formula, symmetry, case, method, result, experiment
ScInN2, P3m1, "(11-20) surface, 7.1 Å film", PBE, calculated min. direct gap 1.519 eV, -
Na2PdC2, #164, "(11-20) facet, 8.9 Å film", PBEsol, calculated band gap 0.6 eV, "bulk Na2PdC2 (P-3m1): smallest direct gap 2.09 eV (powder, diffuse reflectance)"